First-principles data

rhombohedral ordered Ga0.5Al0.5N (R3m, rhombohedral), +3% biaxial strain parallel to (11-20), zero out-of-plane strain; PBE+D3(BJ); theoretical VBM–CBM gap 2.17 eV
rock-salt BaS (Fm-3m, cubic), lattice fixed to that of BaSe; PBEsol (remark: without LO-TO splitting); highest optical phonon frequency at Γ 111 cm-1 [experimental value: unstrained BaS (Fm-3m): highest zone-centre phonon = 150 cm⁻¹ (infrared reflection TO mode)]
monoclinic AsB6P5 (Cm, monoclinic); PET-OMAD-S (machine-learned potential); bulk modulus B 155 GPa
tetragonal NiRu2Zn (P4/mmm, tetragonal); r2SCAN; density of electronic states g(E) within roughly 0.2 eV on either side of the Fermi level 1.227 states/eV per atom; average vF 3.223 10⁵ m/s
tetragonal O6Pb2SnTi (P4/mmm, tetragonal); rSCAN (remark: doubtful: it includes the strain energy of another functional's geometry); formation energy per atom -2.08 eV per atom
Na4Br3Cl (Pm-3m), +2% biaxial strain in the (001) plane; optB88-vdW; average electron effective mass 0.34 m_0
hexagonal BN2Sc (P-6m2, hexagonal); r²SCAN+rVV10; D_calc 2.388 g cm⁻³; ⟨dNN⟩ 1.829 angstrom; unit-cell parameter a 3.168 angstrom; c 6.703 angstrom; mean distance d_avg of the 3 nearest atoms from the Sc site 1.829 angstrom
CdO (P63mc); PBEsol; volume 16.3 Å³ per atom [experimental value: CdO (Fm-3m): volume = 12.94 Å³/atom (diffraction)]